DFT results

Crystal  Space group  System  Theory  Remark  Result  expt.
RbNaLi3Br5  No. 4  -  PBE  -  computed band gap E_g 4.35 eV  -
UO2  Cmce  -  r2SCAN  -  mean Li half-cell voltage on discharge to 0.05 V 0.20 V; specific capacity Q for Li at potentials ≥ 0.05 V 397 mAh/g; relative volume change upon reaction with lithium down to 0.05 V 65 %  -
RbYW2O8  No. 126  -  HSE06  -  magnetization M 0.00 μ_B/atom  -
EuNi2B6  No. 65  -  PBE  -  G-modulus 130 GPa; elastic modulus (E) 320 GPa  -
TaB3  No. 12  -  r2SCAN  -  volume per atom 8.6 Å³/atom  -
CsMnVO4  No. 166  -  r2SCAN+U  -  volume per atom 20.4 Å³/atom  -
CdFeF4  No. 141  -  r2SCAN  -  computed E_g^dir 0.61 eV  -
WFeCo2H  No. 123  -  r2SCAN  -  mass per unit volume 12.55 g/cm³; cohesive energy per atom 4.69 eV atom⁻¹; DOS at the Fermi level 0.285 per eV per atom  -
Cs2FeO4  No. 164  -  r2SCAN+rVV10  -  largest atomic magnetic moment 1.28 Bohr magnetons; μ_0M_s 0.00 T; min(E_non-FM) − E_FM -1 meV per magnetic atom  -
MgVO3  Cmcm  kelvin: 600  PBEsol+DMFT on the frontier bands at 600 K, paramagnetic  -  paramagnetic DMFT energy gap in a low-energy model of the frontier bands 3.9 eV; long-time local moment m_z (frontier-band DMFT, PM phase) 1 Bohr magnetons; instantaneous on-site magnetic moment along a single axis from dynamical mean-field theory applied to the frontier bands 1 Bohr magnetons  -
MnP-type PtGe  Pnma  -  PBE  -  computed band gap E_g 0.00 eV  band gap = 0 eV (B31, a metal, no gap)
KNa2TlBr4  No. 74  -  r2SCAN  -  heat of formation -1.61 eV atom⁻¹  -
LaTaF8  No. 66  -  r2SCAN  -  mass per unit volume 4.33 g/cm³; ΔE vs. competing phases 45 meV atom⁻¹; cohesive energy per atom 5.73 eV atom⁻¹  -
Cr(SO4)Cl  No. 15  -  r2SCAN+U  -  largest atomic magnetic moment 2.45 Bohr magnetons; μ_0M_s 0.00 T; min(E_non-FM) − E_FM -0.6 meV per magnetic atom  -
IrSiS  No. 14  -  r2SCAN+rVV10  -  mass per unit volume 8.95 g/cm³; ΔE vs. competing phases 73 meV atom⁻¹; cohesive energy per atom 5.81 eV atom⁻¹  -
BiIrOS2  No. 62  -  HSE06  -  computed E_g^dir 1.41 eV  -
LiCaSb  No. 189  -  r2SCAN  -  bulk modulus B_0 39 GPa  -
SrAlSiH  No. 156  -  r2SCANh  -  computed E_g^dir 1.89 eV; mass per unit volume 3.13 g/cm³; ΔE vs. competing phases -55 meV atom⁻¹  -
Ba3Ce4O9  No. 146  -  r2SCAN  -  magnetization M 0.25 μ_B/atom  -
argutite (GeO2)  -  -  AFQMC on cohesion (with the RPA's size correction)  -  atomisation energy per atom calculated with AFQMC 5.07 eV atom⁻¹; relative correlation contribution to the cohesive energy 44 %  cohesive energy = 340.9 kcal/mol (rutile)
AuNbSe2  No. 194  -  r2SCAN  -  volume per atom 21.4 Å³/atom  -
monoclinic KClO3  P21/m  -  HSE06  -  computed band gap E_g 7.06 eV  band gap = 8.0 eV (reflection and photoemission yield spectra)
Na4Ni3MnO8  No. 166  -  r2SCAN  the magnetic order is undecided  largest atomic magnetic moment 2.53 Bohr magnetons; μ_0M_s 0.07 T; absolute value of the spin polarization at E_F 79 %; min(E_non-FM) − E_FM -3 meV per magnetic atom  -
AlCrO3  No. 161  -  r2SCAN+rVV10  -  heat of formation -2.90 eV atom⁻¹  -